In the lab, Ir1 Ta1 (Pmma) shows a volume of 15.47 Å³/atom (diffraction). According to PET-OMat-S (machine-learned potential), Ir1 Ta1 [#129] has a volume of 16.8 Å³ per atom.

According to SOGGA11, Cd3MgS2Se2 [Cmmm] (+1% uniaxial strain along [010]) has a volume of 21.3 Å³ per atom.

When unstrained C6 F4 I2 (P21/c) is measured, the volume is 17.39 Å³/atom (180 K, diffraction). At the r²SCAN+D3(BJ) level, C6 F4 I2 [#14] (+1% biaxial strain in the (001) plane) shows a volume of 17.7 Å³ per atom.

At the PBEsol level, As2 Cu1 In3 Se2 [#115] shows a volume of 26.2 Å³ per atom.

At the SevenNet-l3i5 (machine-learned potential) level, Ge2 Si3 Sn2 [#160] shows a volume of 25.3 Å³ per atom.

At the PBEsol level, In1 Ni1 Sb1 [#216] shows a volume of 19.7 Å³ per atom.

At the PET-OMat-S (machine-learned potential) level, Ge2 Ni1 Pt1 [#11] shows a volume of 15.0 Å³ per atom.

At the PBEsol level, As1 Cl1 Cu2 [#156] shows a volume of 16.6 Å³ per atom.

At the MS-PBEl level, Al4 Ru3 [#166] shows a volume of 14.8 Å³ per atom.

According to r²SCAN, stannite Cu2CdGeSe4 (-2.4% uniaxial strain along [110]) has a volume of 22.9 Å³ per atom.

According to HSE06+D3, Xe [#225] has a volume of 71.9 Å³ per atom.

According to HSE06, Be1 Te1 [#216] (-1.2% uniaxial strain along [110]) has a volume of 22.1 Å³ per atom.

According to MACE-MPA-0 (machine-learned potential), Ag1 Au1 Ni1 Sn1 [#156] (at 5 GPa) has a volume of 17.3 Å³ per atom.

At the PBEsol level, ZrAuF6 [Fm-3m] shows a volume of 19.2 Å³ per atom.

At the HSE06+D3 level, N [#63] (at 3 GPa) shows a volume of 15.7 Å³ per atom.

At the PBEsol level, ordered CdGe0.5Si0.5N2 [#121] (+3% biaxial strain in the (001) plane) shows a volume of 12.7 Å³ per atom.